SnPt3Ge2 (space group P6/mmm) / r2SCAN meta-GGA / volume 18.9 Å³/atom
Sc3AsS2Se4 (space group Cm) / DFT-LDA / volume 21.3 Å³/atom
half-Heusler TiPdSn (space group F-43m) / PET-OMAD-S (machine-learned potential) / volume 19.2 Å³/atom
W2CuPt (space group P4/mmm) / HSE06 hybrid DFT / volume 14.5 Å³/atom
LaHg3Al (space group I4mm), +0.5% equibiaxial strain in (001) / r2SCAN meta-GGA / volume 24.2 Å³/atom
YMo2B6 (space group P6/mmm) / OFR2 / volume 9.6 Å³/atom
Ni2AuCu3 (space group P4/mmm) / r2SCAN meta-GGA / volume 12.1 Å³/atom
Cs2SiS3 (space group C2/m), -2.25% uniaxial deformation along [010] / r2SCAN+D4 / volume 32.6 Å³/atom
NbAu5 (space group Cmmm) / GGA-PBEsol / volume 17.1 Å³/atom
Pb2MgSe2Te (space group Immm) / HSE06 hybrid DFT / volume 28.1 Å³/atom
WO3 (space group Pbcm), +0.75% uniaxial deformation along [100] / r2SCAN meta-GGA / volume 14.0 Å³/atom [observed: unstrained WO3 (P21/c): volume 13.24 Å³/atom (diffraction)]
La2O (space group P63mc) / HSE06 hybrid DFT / volume 25.9 Å³/atom
ordered LiTa1.5Nb1.5O8 (space group C2) / r2SCAN meta-GGA / volume 11.5 Å³/atom
wurtzite InP (space group P63mc), +0.5% uniaxial deformation along [1-100] / r2SCAN meta-GGA / volume 25.8 Å³/atom [observed: unstrained InP (F-43m): volume 25.27 Å³/atom (diffraction)]
Pd2PtSn (space group P4/mmm) / SevenNet-0 (machine-learned potential) / volume 16.6 Å³/atom
anatase (TiO2), -1.6% equibiaxial strain in (001) / DFT-LDA / volume 11.0 Å³/atom [observed: unstrained TiO2 (I41/amd): volume 11.17 Å³/atom (diffraction)]